Simulation summary

## BaSrZrSnO6 (P4mm), 1 + 1 superlattice
LAK results
remark: doubtful: it includes the strain energy of another functional's geometry
formation energy: -3.09 eV/atom

## Ca2N (dicalcium nitride) (R-3m, #166)
optB88-vdW results
formation energy: -0.94 eV/atom

## ScInGaN3 (Cm, #8)
DFT-PBE results
formation energy: -0.65 eV/atom

## CrFeCN (P-6m2, #187), superlattice, 3/3 stacking
PET-OMat-S (machine-learned potential) results
formation energy: 0.04 eV/atom

## CdZnO2 (P-4m2, #115)
DFT-PBEsol results
formation energy: -1.21 eV/atom

## Cd2MgZnTe4 (P2221, #17), superlattice, 2/2 stacking
DFT-PBEsol results
formation energy: -0.49 eV/atom

## MnFeC2O6 (R-3, #148), superlattice, 1/1 stacking
DFT-PBEsol results
remark: not the ground state
formation energy: -1.32 eV/atom

## PtPdGe2 (Pmn21)
optB88-vdW results
formation energy: -0.39 eV/atom

## orthorhombic silicon disulfide
RPBE+D3 results
remark: doubtful: it includes the strain energy of another functional's geometry
formation energy: -0.72 eV/atom
experiment: formation enthalpy -250 kJ/mol, or -0.88 eV/atom (298 K, thermochemical tables)

## LaGe2 (P6/mmm)
DFT (r2SCAN) results
formation energy: -0.71 eV/atom

## BaLaSi4 (P6/mmm, #191)
DFT (r2SCAN) results
remark: doubtful: it includes the strain energy of another functional's geometry
formation energy: -0.50 eV/atom

## CuAgGa2O4 (P3m1), 1 + 1 superlattice
MACE-MPA-0 (machine-learned potential) results
formation energy: -1.12 eV/atom

## AuSn2Sb2 (Aea2, #41), superlattice, 1/1 stacking
DFT-PBEsol results
remark: doubtful: it includes the strain energy of another functional's geometry
formation energy: -0.01 eV/atom

## Bi2S3, sheet
DFT (LDA) results
remark: doubtful: it includes the strain energy of another functional's geometry
formation energy: -0.40 eV/atom

## Ca3La3Pb2 (R-3m), 2 + 2 superlattice
DFT-PBEsol results
formation energy: -0.40 eV/atom

## PdNiSiGe (Pm, #6), superlattice, 1/1 stacking
MACE-MPA-0 (machine-learned potential) results
formation energy: -0.40 eV/atom